Relaxed structures from a DFT study of Rh on Si's site in ZrSiO4 (I41/amd)

They can include metastable forms and reference structures, such as a clean host or a free molecule. Learned potentials proposed many of the starting structures, and made any amorphous part.

A periodic cell (O64RhSi15Zr16, charge -3, net moment 2 μB), relaxed in HSE06 with forces of up to 0.21 eV/Å left:
96
Lattice="6.6226 -6.6226 5.988 6.6226 6.6226 5.988 -6.6226 -6.6226 5.988" pbc="T T T"
O -1.244 -1.641 2.694
O 1.208 -1.634 2.668
Si -0.007 -1.654 3.736
Zr 3.16 1.657 3.766
O 3.302 -2.866 4.165
O 3.307 -0.447 4.177
O 0.001 -2.895 4.794
O 0.044 -0.504 4.873
Zr 0.015 -4.976 5.237
Si 3.31 -1.661 5.243
O -4.416 -5.155 5.557
O 4.519 -4.94 5.65
O -2.052 -4.973 5.683
O 2.104 -4.969 5.672
O 4.526 1.657 5.683
O 2.089 1.654 5.76
O 2.099 -1.671 6.318
O 4.514 -1.674 6.325
Si -3.307 -4.99 6.726
O 7.307 -3.578 6.692
Zr 0.004 -1.664 6.729
Zr 6.641 -1.746 6.671
Zr 6.611 5.097 6.696
Si 3.329 -4.979 6.753
Si 3.331 1.656 6.769
O 6.621 -6.235 6.961
O 0.008 -6.183 7.142
O 0.006 -3.761 7.147
O 6.633 0.443 7.157
O 6.613 2.884 7.172
O -3.333 -6.189 7.814
O 3.288 -6.214 7.792
O 3.293 -3.757 7.818
O -3.326 -3.741 7.759
O 3.338 0.426 7.829
O 3.342 2.874 7.842
Rh 6.186 -4.405 8.112
Zr -3.345 -8.26 8.23
Zr 3.302 -8.274 8.236
Si -0.023 -4.974 8.239
Zr 3.316 -1.677 8.23
Si 6.629 1.658 8.223
O 1.191 -8.26 8.63
O -1.252 -8.181 8.587
O -1.228 -1.696 8.62
O 1.219 -1.708 8.627
O 5.395 -1.638 8.662
O 7.856 -1.642 8.68
O -1.247 -4.968 9.289
O 1.189 -4.983 9.309
O 5.416 1.644 9.317
O 7.837 1.651 9.325
O 7.868 -4.949 9.489
O 5.228 -5.243 9.637
Si -0.053 -8.233 9.676
Si -0.007 -1.699 9.691
Si 6.622 -1.669 9.72
Zr 3.325 1.627 9.729
Zr 3.319 -4.992 9.826
Zr 9.951 1.656 9.756
O 3.256 -7.1 10.131
O 9.931 -2.865 10.142
O 3.336 -0.478 10.119
O 3.281 -9.519 10.19
O 3.3 -2.885 10.159
O 9.941 -0.439 10.173
O -0.177 -9.482 10.649
O 0.011 -0.458 10.696
O -0.015 -7.048 10.78
O -0.013 -2.894 10.778
O 6.58 -2.856 10.825
O 6.623 -0.444 10.798
Si 3.309 -8.276 11.23
Zr -0.037 -4.962 11.232
Zr 6.604 -5.004 11.171
Si 3.304 -1.666 11.219
Si 9.926 -1.665 11.227
Zr 0.068 -11.591 11.28
O 2.062 -4.973 11.685
O 4.495 -4.947 11.807
O 4.542 -8.28 12.281
O 2.134 -8.13 12.314
O 2.096 -1.662 12.292
O 4.513 -1.655 12.29
O 8.704 -1.679 12.292
O 11.129 -1.674 12.307
Zr 6.606 -1.668 12.707
Si 3.25 -4.961 12.792
O 6.632 -6.206 13.166
O 6.607 -3.73 13.17
O 3.233 -3.733 13.847
O 3.262 -6.178 13.862
Zr 3.292 -8.285 14.214
Si 6.615 -4.968 14.219
O 5.378 -4.99 15.263
O 7.854 -4.955 15.269

A periodic cell (O64RhSi15Zr16, charge -1), relaxed in HSE06:
96
Lattice="6.6226 -6.6226 5.988 6.6226 6.6226 5.988 -6.6226 -6.6226 5.988" pbc="T T T"
O -1.205 -1.612 2.66
O 1.22 -1.594 2.678
Si -0.001 -1.645 3.747
Zr 3.335 1.629 3.825
O 3.306 -2.881 4.161
O 3.37 -0.463 4.164
O 0.005 -2.898 4.788
O -0.054 -0.508 4.902
Zr 0 -4.974 5.237
Si 3.308 -1.666 5.236
O 4.467 -5.024 5.57
O -2.1 -4.959 5.682
O 2.076 -4.969 5.682
O -4.532 -4.948 5.662
O 4.575 1.652 5.688
O 2.146 1.697 5.802
O 2.092 -1.666 6.309
O 4.51 -1.606 6.309
Zr 6.602 -1.638 6.646
Si -3.328 -4.982 6.749
Si 3.329 -4.975 6.723
Zr -0.007 -1.681 6.735
Zr 6.625 5.048 6.722
O 6.333 -3.642 6.79
Si 3.386 1.666 6.799
O 6.578 -6.133 6.956
O 0.005 -6.181 7.136
O 0.003 -3.759 7.144
O 6.635 0.464 7.156
O 6.636 2.907 7.175
O -3.309 -6.202 7.812
O 3.363 -6.18 7.81
O -3.405 -3.781 7.844
O 3.379 -3.754 7.793
O 3.37 0.44 7.859
O 3.405 2.886 7.863
Zr -3.308 -8.275 8.228
Zr 3.332 -8.265 8.23
Si 0.029 -4.973 8.227
Rh 6.857 -4.742 8.231
Zr 3.322 -1.661 8.231
Si 6.624 1.678 8.231
O -1.208 -8.225 8.6
O 1.238 -8.195 8.597
O 7.816 -1.753 8.615
O -1.224 -1.694 8.642
O 1.22 -1.688 8.635
O 5.394 -1.66 8.647
O -1.185 -4.961 9.302
O 1.258 -4.96 9.284
O 5.416 1.652 9.323
O 7.836 1.651 9.315
O 5.463 -5.019 9.503
Si 0.017 -8.21 9.659
O 7.954 -5.271 9.671
Zr 3.399 -4.971 9.737
Si 0.002 -1.676 9.707
Si 6.615 -1.68 9.71
Zr 9.916 1.643 9.724
Zr 3.318 1.659 9.758
O 3.312 -9.487 10.149
O 3.311 -2.875 10.143
O 9.901 -0.466 10.126
O 3.319 -7.062 10.158
O 9.946 -2.886 10.156
O 3.301 -0.442 10.162
O 0.042 -9.451 10.657
O 0 -0.446 10.743
O 0.004 -7.022 10.77
O 0.01 -2.871 10.802
O 6.65 -2.884 10.796
O 6.638 -0.452 10.778
Zr -0.041 -11.563 11.161
Si 3.308 -8.28 11.227
Zr 0.039 -4.936 11.223
Si 3.308 -1.665 11.223
Si 9.939 -1.666 11.22
Zr 6.656 -5.016 11.285
O 2.103 -4.963 11.645
O 4.528 -4.975 11.704
O 2.087 -8.273 12.29
O 4.507 -8.318 12.322
O 2.099 -1.662 12.305
O 4.532 -1.672 12.284
O 8.733 -1.663 12.298
O 11.157 -1.655 12.289
Si 3.298 -4.972 12.74
Zr 6.632 -1.655 12.691
O 6.633 -6.201 13.176
O 6.632 -3.731 13.164
O 3.279 -6.199 13.805
O 3.287 -3.754 13.812
Zr 3.298 -8.299 14.218
Si 6.637 -4.959 14.218
O 5.395 -4.966 15.259
O 7.865 -4.961 15.27

A periodic cell (O64RhSi15Zr16, charge +3, net moment 2 μB), relaxed in DD-RSH-CAM with forces of up to 0.18 eV/Å left:
96
Lattice="6.6226 -6.6226 5.988 6.6226 6.6226 5.988 -6.6226 -6.6226 5.988" pbc="T T T"
O -1.198 -1.635 2.655
O 1.195 -1.584 2.668
O 1.398 1.273 3.302
Si -0.009 -1.661 3.749
Zr 3.528 1.664 3.77
O 3.298 -2.853 4.166
O 3.322 -0.424 4.175
O -0.001 -2.884 4.808
O -0.01 -0.475 4.871
Zr -0.005 -4.938 5.226
Si 3.302 -1.643 5.245
O 2.075 1.662 5.643
O -4.577 -4.982 5.714
O -2.117 -4.958 5.667
O 2.106 -4.952 5.663
O 4.55 -4.996 5.692
O 4.534 1.678 5.68
O 2.093 -1.657 6.327
O 4.519 -1.625 6.304
Si -3.323 -4.967 6.745
Si 3.314 -4.976 6.747
Zr 6.623 -1.483 6.685
Si 3.287 1.666 6.736
Zr 6.621 4.883 6.738
Zr 0.004 -1.692 6.783
O 0.013 -6.141 7.141
O 6.623 -6.041 7.14
O 0.014 -3.75 7.139
O 6.547 -3.641 7.067
O 6.622 0.518 7.143
O 6.632 2.886 7.2
O -3.274 -6.173 7.828
O 3.247 -6.186 7.813
O -3.36 -3.774 7.846
O 3.364 -3.775 7.839
O 3.287 0.461 7.813
O 3.317 2.865 7.818
Zr -3.316 -8.284 8.247
Zr 3.318 -8.279 8.242
Si 0.039 -4.937 8.215
Zr 3.304 -1.637 8.228
Si 6.617 1.67 8.268
Rh 6.67 -4.64 8.481
O 5.412 -1.599 8.581
O 7.837 -1.601 8.565
O -1.206 -8.226 8.681
O 1.205 -8.234 8.68
O -1.203 -1.665 8.674
O 1.206 -1.661 8.674
O 5.318 -5.323 9.324
O -1.145 -4.933 9.309
O 1.214 -4.932 9.312
O 5.416 1.625 9.341
O 7.811 1.621 9.35
Si 6.631 -1.767 9.61
Zr 3.315 1.655 9.729
Zr 9.913 1.652 9.749
Si 0 -8.225 9.754
Zr 3.206 -4.966 9.751
Si 0.002 -1.627 9.751
O 6.667 -3.367 10.064
O 3.323 -9.486 10.153
O 3.321 -7.058 10.161
O 3.342 -2.869 10.163
O 9.923 -2.876 10.159
O 9.916 -0.451 10.164
O 3.321 -0.443 10.163
O -0.005 -9.431 10.818
O 0.002 -6.994 10.799
O 0.002 -2.849 10.831
O -0.003 -0.419 10.83
O 6.625 -0.787 10.87
Zr -0.014 -11.532 11.113
Si 3.322 -8.275 11.23
Si 3.327 -1.654 11.241
Si 9.918 -1.661 11.24
Zr 0.025 -4.922 11.256
Zr 6.561 -5.12 11.426
O 4.512 -4.964 11.687
O 2.091 -4.949 11.665
O 2.104 -8.257 12.287
O 4.528 -8.286 12.32
O 4.537 -1.701 12.327
O 8.705 -1.712 12.32
O 2.103 -1.638 12.315
O 11.144 -1.64 12.31
Si 3.292 -4.958 12.756
Zr 6.627 -1.57 12.851
O 6.609 -3.736 13.088
O 6.608 -6.164 13.216
O 3.306 -6.166 13.823
O 3.271 -3.753 13.827
Zr 3.322 -8.259 14.216
Si 6.615 -4.902 14.229
O 5.407 -4.892 15.29
O 7.82 -4.893 15.292

A periodic cell (O64RhSi15Zr16, charge -3), relaxed in DD-RSH-CAM with forces of up to 0.26 eV/Å left:
96
Lattice="6.6226 -6.6226 5.988 6.6226 6.6226 5.988 -6.6226 -6.6226 5.988" pbc="T T T"
O -1.233 -1.642 2.683
O 1.197 -1.612 2.67
Si -0.012 -1.661 3.735
Zr 3.172 1.646 3.796
O 3.286 -2.863 4.165
O 3.324 -0.465 4.178
O 0.007 -2.893 4.788
O -0.017 -0.507 4.859
Zr 0.008 -4.984 5.226
Si 3.303 -1.666 5.244
O -4.419 -5.168 5.573
O 4.47 -4.951 5.614
O -2.063 -4.968 5.686
O 2.089 -4.992 5.674
O 4.536 1.657 5.699
O 2.115 1.655 5.814
O 2.091 -1.656 6.312
O 4.49 -1.663 6.333
Zr 6.646 -1.734 6.625
Si -3.309 -4.994 6.736
Si 3.316 -4.975 6.749
O 7.311 -3.569 6.685
Zr -0.006 -1.659 6.731
Zr 6.608 5.149 6.72
Si 3.356 1.653 6.795
O 6.548 -6.151 7.002
O 0.004 -6.177 7.131
O 0.007 -3.765 7.15
O 6.606 0.438 7.173
O 6.621 2.88 7.166
O -3.314 -6.194 7.812
O 3.301 -6.201 7.794
O -3.334 -3.751 7.765
O 3.216 -3.751 7.798
O 3.375 0.428 7.852
O 3.365 2.868 7.861
Rh 6.076 -4.248 8.024
Zr -3.344 -8.259 8.229
Zr 3.306 -8.268 8.238
Si -0.016 -4.976 8.234
Zr 3.301 -1.7 8.226
Si 6.626 1.663 8.218
O 1.185 -8.256 8.63
O -1.245 -8.18 8.575
O 5.452 -1.941 8.627
O -1.212 -1.684 8.636
O 1.214 -1.686 8.634
O 7.872 -1.635 8.671
O -1.221 -4.967 9.296
O 1.188 -4.985 9.305
O 7.825 1.647 9.316
O 5.424 1.654 9.317
O 5.244 -5.044 9.587
O 7.905 -5.043 9.556
Si -0.058 -8.219 9.664
Si 0 -1.686 9.706
Si 6.652 -1.723 9.71
Zr 3.325 1.627 9.748
Zr 3.316 -4.996 9.824
Zr 9.944 1.651 9.75
O 3.307 -7.107 10.131
O 3.388 -0.501 10.109
O 3.279 -9.511 10.194
O 3.253 -2.884 10.168
O 9.929 -2.86 10.157
O 9.94 -0.454 10.167
O -0.201 -9.447 10.651
O 0.02 -0.46 10.727
O 6.571 -0.475 10.746
O -0.008 -7.045 10.771
O -0.005 -2.876 10.783
O 6.663 -2.867 10.844
Si 3.323 -8.278 11.23
Zr 6.639 -5.009 11.152
Zr -0.03 -4.943 11.23
Si 3.303 -1.671 11.221
Si 9.929 -1.661 11.231
Zr 0.033 -11.573 11.305
O 2.062 -4.989 11.694
O 4.481 -4.997 11.783
O 4.536 -8.298 12.293
O 2.143 -8.122 12.297
O 4.509 -1.689 12.284
O 8.719 -1.66 12.301
O 11.128 -1.661 12.306
O 2.101 -1.621 12.293
Zr 6.609 -1.678 12.7
Si 3.258 -4.976 12.785
O 6.633 -6.202 13.17
O 6.603 -3.736 13.18
O 3.244 -3.745 13.831
O 3.27 -6.178 13.864
Zr 3.295 -8.295 14.216
Si 6.619 -4.97 14.223
O 5.39 -4.99 15.267
O 7.852 -4.956 15.273

A periodic cell (O64RhSi15Zr16, charge -3), relaxed in DD-RSH-CAM with forces of up to 0.15 eV/Å left:
96
Lattice="6.6226 -6.6226 5.988 6.6226 6.6226 5.988 -6.6226 -6.6226 5.988" pbc="T T T"
O -1.237 -1.646 2.691
O 1.203 -1.631 2.67
Si -0.008 -1.654 3.732
Zr 3.158 1.652 3.778
O 3.301 -2.863 4.166
O 3.309 -0.459 4.176
O 0.006 -2.886 4.792
O 0.021 -0.503 4.861
Zr 0.013 -4.973 5.237
Si 3.311 -1.664 5.241
O -4.417 -5.14 5.567
O 4.507 -4.942 5.643
O -2.06 -4.969 5.686
O 2.111 -4.975 5.68
O 4.527 1.654 5.691
O 2.107 1.65 5.779
O 2.106 -1.668 6.314
O 4.508 -1.673 6.321
Zr 6.646 -1.734 6.64
Si -3.308 -4.989 6.731
O 7.247 -3.58 6.691
Zr 0.003 -1.661 6.721
Zr 6.611 5.106 6.689
Si 3.334 -4.98 6.754
Si 3.342 1.652 6.779
O 6.603 -6.23 6.937
O 0.007 -6.174 7.139
O 0.01 -3.766 7.146
O 6.626 0.443 7.164
O 6.615 2.865 7.168
O -3.331 -6.184 7.811
O 3.295 -6.208 7.792
O 3.318 -3.763 7.814
O -3.337 -3.749 7.763
O 3.352 0.431 7.839
O 3.349 2.863 7.849
Rh 6.13 -4.327 8.129
Zr -3.347 -8.258 8.23
Zr 3.31 -8.271 8.237
Si -0.019 -4.973 8.236
Zr 3.319 -1.683 8.227
Si 6.629 1.654 8.224
O 1.188 -8.253 8.623
O -1.245 -8.179 8.58
O -1.217 -1.702 8.617
O 1.214 -1.716 8.617
O 5.409 -1.694 8.656
O 7.853 -1.643 8.677
O -1.23 -4.966 9.291
O 1.188 -4.98 9.304
O 5.422 1.644 9.317
O 7.827 1.648 9.326
O 7.877 -4.951 9.524
O 5.228 -5.154 9.646
Si -0.051 -8.226 9.664
Si -0.002 -1.707 9.683
Si 6.628 -1.675 9.717
Zr 3.323 1.63 9.737
Zr 3.311 -4.999 9.844
Zr 9.951 1.655 9.757
O 3.278 -7.108 10.136
O 9.929 -2.858 10.145
O 3.344 -0.486 10.12
O 3.283 -9.513 10.188
O 3.281 -2.88 10.164
O 9.944 -0.449 10.173
O -0.175 -9.46 10.641
O 0.021 -0.475 10.683
O -0.008 -7.048 10.77
O -0.01 -2.893 10.77
O 6.601 -2.843 10.833
O 6.614 -0.451 10.785
Si 3.317 -8.282 11.229
Zr -0.039 -4.958 11.233
Zr 6.616 -4.998 11.168
Si 3.304 -1.667 11.22
Si 9.926 -1.665 11.227
Zr 0.059 -11.598 11.284
O 2.062 -4.981 11.694
O 4.477 -4.973 11.812
O 4.535 -8.289 12.285
O 2.14 -8.142 12.304
O 2.106 -1.653 12.293
O 4.509 -1.665 12.286
O 8.714 -1.671 12.294
O 11.121 -1.677 12.303
Zr 6.607 -1.668 12.705
Si 3.245 -4.97 12.8
O 6.635 -6.2 13.167
O 6.606 -3.74 13.172
O 3.234 -3.744 13.847
O 3.255 -6.177 13.87
Zr 3.289 -8.292 14.214
Si 6.615 -4.97 14.22
O 5.384 -4.994 15.263
O 7.846 -4.96 15.273

A periodic cell (O64RhSi15Zr16, charge -1), relaxed in DD-RSH-CAM:
96
Lattice="6.6226 -6.6226 5.988 6.6226 6.6226 5.988 -6.6226 -6.6226 5.988" pbc="T T T"
O -1.199 -1.616 2.661
O 1.213 -1.602 2.677
Si -0.001 -1.647 3.746
Zr 3.333 1.627 3.836
O 3.307 -2.874 4.161
O 3.363 -0.469 4.166
O 0.004 -2.891 4.789
O -0.047 -0.514 4.897
Zr 0.003 -4.971 5.236
Si 3.307 -1.667 5.236
O 4.461 -5.019 5.575
O -2.105 -4.959 5.683
O 2.083 -4.97 5.682
O -4.52 -4.949 5.659
O 4.568 1.652 5.693
O 2.155 1.688 5.806
O 2.1 -1.667 6.31
O 4.504 -1.612 6.306
Zr 6.601 -1.641 6.635
Si -3.326 -4.982 6.748
Si 3.327 -4.974 6.725
Zr -0.005 -1.678 6.733
Zr 6.625 5.045 6.718
O 6.35 -3.645 6.78
Si 3.386 1.664 6.803
O 6.592 -6.134 6.953
O 0.005 -6.171 7.135
O 0.003 -3.765 7.146
O 6.634 0.47 7.156
O 6.636 2.896 7.174
O -3.313 -6.196 7.809
O 3.358 -6.173 7.809
O -3.402 -3.787 7.841
O 3.371 -3.761 7.794
O 3.374 0.447 7.862
O 3.401 2.878 7.864
Zr -3.31 -8.273 8.228
Zr 3.332 -8.264 8.229
Si 0.027 -4.971 8.228
Rh 6.855 -4.743 8.23
Zr 3.323 -1.662 8.231
Si 6.625 1.676 8.231
O -1.202 -8.222 8.596
O 1.229 -8.197 8.595
O 7.81 -1.753 8.618
O -1.216 -1.694 8.639
O 1.212 -1.685 8.634
O 5.4 -1.665 8.65
O -1.179 -4.962 9.303
O 1.247 -4.96 9.285
O 5.425 1.653 9.324
O 7.832 1.652 9.313
O 5.462 -5.004 9.506
Si 0.015 -8.21 9.655
O 7.952 -5.249 9.679
Zr 3.397 -4.971 9.74
Si 0.001 -1.678 9.706
Si 6.615 -1.678 9.71
Zr 9.919 1.643 9.726
Zr 3.319 1.659 9.758
O 3.31 -2.868 10.144
O 9.904 -0.473 10.127
O 3.313 -9.479 10.151
O 3.321 -7.07 10.157
O 9.948 -2.879 10.159
O 3.304 -0.45 10.162
O 0.036 -9.441 10.653
O -0.004 -0.458 10.743
O 0.003 -7.029 10.765
O 0.01 -2.867 10.798
O 6.648 -2.871 10.799
O 6.637 -0.457 10.777
Zr -0.042 -11.566 11.164
Si 3.309 -8.279 11.227
Zr 0.037 -4.937 11.223
Si 3.309 -1.665 11.223
Si 9.94 -1.665 11.22
Zr 6.653 -5.016 11.283
O 2.107 -4.964 11.649
O 4.516 -4.978 11.704
O 2.094 -8.271 12.287
O 4.5 -8.315 12.32
O 2.106 -1.664 12.303
O 4.524 -1.67 12.284
O 8.74 -1.662 12.296
O 11.15 -1.653 12.29
Si 3.296 -4.973 12.741
Zr 6.632 -1.655 12.69
O 6.63 -6.19 13.173
O 6.632 -3.741 13.162
O 3.279 -6.19 13.808
O 3.289 -3.762 13.813
Zr 3.298 -8.299 14.217
Si 6.637 -4.96 14.218
O 5.406 -4.967 15.262
O 7.855 -4.963 15.273

A periodic cell (O64RhSi15Zr16, charge -4, atomic moments summing to 1 μB), relaxed in r2SCAN with forces of up to 0.11 eV/Å left:
96
Lattice="6.6226 -6.6226 5.988 6.6226 6.6226 5.988 -6.6226 -6.6226 5.988" pbc="T T T"
O 1.204 -1.659 2.647
O -1.246 -1.687 2.66
Si -0.02 -1.675 3.714
Zr 3.248 1.611 3.765
O 3.258 -2.937 4.129
O 3.344 -0.503 4.139
O -0.035 -2.903 4.782
O -0.05 -0.479 4.799
Zr -0.029 -5.034 5.21
Si 3.267 -1.722 5.199
O 2.07 -5.088 5.643
O -4.527 -4.998 5.619
O -2.112 -4.973 5.639
O 4.474 -4.892 5.581
O 2.103 1.637 5.726
O 4.548 1.61 5.672
O 2.057 -1.677 6.266
O 4.48 -1.722 6.278
Zr 6.557 -1.805 6.641
Si -3.329 -5.007 6.722
Si 3.313 -4.986 6.698
Zr -0.055 -1.679 6.7
Si 3.335 1.629 6.743
Zr 6.605 5.043 6.681
O 6.516 -6.24 6.953
O 0.009 -3.806 7.111
O 6.667 0.405 7.134
O 6.606 2.856 7.113
O -0.018 -6.233 7.157
O -3.297 -6.257 7.749
Rh 6.906 -4.383 7.689
O 3.38 -6.211 7.758
O -3.295 -3.798 7.793
O 3.27 -3.756 7.75
O 3.326 0.4 7.803
O 3.319 2.849 7.814
Zr -3.331 -8.33 8.208
Zr 3.309 -8.292 8.203
Si 0.009 -5.003 8.217
Zr 3.352 -1.685 8.217
Si 6.614 1.645 8.187
O 7.571 -2.613 8.3
O -1.239 -8.343 8.613
O 1.217 -8.318 8.614
O -1.247 -1.784 8.57
O 1.221 -1.727 8.598
O 5.442 -1.546 8.629
O -1.211 -5.007 9.28
O 1.243 -5.003 9.262
O 5.369 -4.841 9.348
O 8.216 -0.761 9.324
O 5.377 1.626 9.255
O 7.798 1.791 9.292
O 7.95 -5.164 9.445
Si -0.029 -1.756 9.638
Si 6.822 -1.619 9.602
Si -0.014 -8.326 9.673
Zr 3.442 -4.985 9.702
Zr 9.894 1.541 9.694
Zr 3.285 1.637 9.714
O 3.264 -9.516 10.14
O 3.306 -7.086 10.113
O 3.305 -2.878 10.11
O 3.287 -0.45 10.148
O 9.879 -2.881 10.155
O 10.4 -0.433 10.233
O -0.017 -9.548 10.748
O -0.027 -7.099 10.729
O -0.012 -2.947 10.737
O 0.008 -0.524 10.672
O 6.748 -2.816 10.763
O 6.387 -0.462 10.833
Zr 6.641 -4.958 11.033
Zr -0.063 -11.696 11.181
Si 3.286 -8.287 11.205
Zr 0.021 -5.01 11.194
Si 3.3 -1.683 11.2
Si 9.986 -1.647 11.205
O 2.099 -5.006 11.629
O 4.54 -4.994 11.664
O 4.504 -8.309 12.25
O 2.056 -8.245 12.258
O 11.147 -1.816 12.327
O 2.08 -1.697 12.262
O 4.497 -1.744 12.285
O 8.741 -1.56 12.252
Zr 6.61 -1.683 12.625
Si 3.311 -5.009 12.703
O 6.607 -6.238 13.126
O 6.631 -3.758 13.081
O 3.334 -6.225 13.773
O 3.265 -3.787 13.766
Si 6.606 -4.983 14.146
Zr 3.113 -8.325 14.263
O 7.841 -4.989 15.212
O 5.366 -4.94 15.195

A periodic cell (O64RhSi15Zr16, charge -4, atomic moments summing to 1 μB), relaxed in r2SCAN with forces of up to 0.11 eV/Å left:
96
Lattice="6.6226 -6.6226 5.988 6.6226 6.6226 5.988 -6.6226 -6.6226 5.988" pbc="T T T"
O 1.181 -1.764 2.642
O -1.593 -2.549 3.336
Si -0.199 -1.692 3.614
Zr 3.181 1.673 3.714
O 3.317 -0.433 4.123
O 3.336 -2.861 4.16
O 0.236 -2.85 4.845
O -0.125 -0.495 4.775
Zr 0.029 -4.9 5.21
Si 3.323 -1.629 5.212
O -4.474 -5.042 5.581
O 2.112 -4.962 5.639
O 4.527 -4.936 5.62
O -2.069 -4.846 5.643
O 4.523 1.694 5.641
O 2.082 1.683 5.676
O 2.125 -1.568 6.297
O 4.543 -1.615 6.273
Zr 0.013 -1.628 6.637
Zr 6.688 5.116 6.642
Si -3.313 -4.948 6.698
Si 3.328 -4.928 6.723
Zr 6.641 -1.731 6.681
Si 3.311 1.697 6.715
O 6.73 -3.693 6.954
O -0.009 -6.127 7.11
O 6.64 0.456 7.112
O 6.578 2.907 7.134
O 0.019 -3.7 7.157
O -3.271 -6.178 7.75
Rh 6.339 -5.551 7.689
O 3.296 -3.677 7.75
O 3.294 -6.137 7.793
O -3.38 -3.723 7.758
O 3.357 0.475 7.778
O 3.288 2.913 7.785
Zr -3.352 -8.249 8.217
Si -0.009 -4.931 8.217
Zr 3.332 -1.604 8.207
Si 6.631 1.666 8.187
Zr 3.509 -8.231 8.275
O 5.674 -7.321 8.3
O -1.221 -8.207 8.598
O 1.248 -8.149 8.57
O 5.419 -1.653 8.634
O -1.217 -1.615 8.614
O 1.239 -1.59 8.613
O 7.868 -1.624 8.648
O 7.876 -5.093 9.348
O -1.243 -4.931 9.262
O 1.211 -4.927 9.28
O 5.447 1.52 9.292
O 7.868 1.685 9.255
O 5.294 -4.772 9.446
Si 0.029 -8.178 9.638
Si 0.014 -1.608 9.673
Si 6.643 -1.637 9.702
Zr 9.961 1.674 9.715
Zr 3.351 1.77 9.694
Zr 3.374 -4.922 9.754
O 3.278 -2.808 10.126
O 9.94 -2.847 10.112
O 3.366 -0.374 10.117
O 9.981 -0.418 10.14
O 2.845 -9.501 10.234
O 3.366 -7.052 10.155
O -0.007 -9.41 10.672
O 0.011 -6.987 10.736
O 0.027 -2.835 10.728
O 0.016 -0.386 10.748
O 6.673 -2.833 10.786
O 6.657 -0.409 10.77
Zr 6.604 -4.976 11.033
Zr 0.063 -11.483 11.182
Si 3.259 -8.287 11.205
Zr -0.022 -4.924 11.194
Si 3.355 -1.59 11.187
Si 9.959 -1.647 11.205
O 2.074 -4.921 11.66
O 4.52 -4.948 11.715
O 8.742 -1.625 12.249
O 4.505 -8.373 12.252
O 2.099 -8.118 12.326
O 11.189 -1.689 12.258
O 2.142 -1.59 12.266
O 4.565 -1.635 12.253
Si 3.287 -4.94 12.732
Zr 6.677 -1.632 12.687
O 6.615 -6.175 13.081
O 6.639 -3.696 13.127
O 3.303 -6.16 13.803
O 3.295 -3.712 13.792
Si 6.64 -4.95 14.146
Zr 3.313 -8.265 14.191
O 7.879 -4.994 15.195
O 5.404 -4.945 15.212
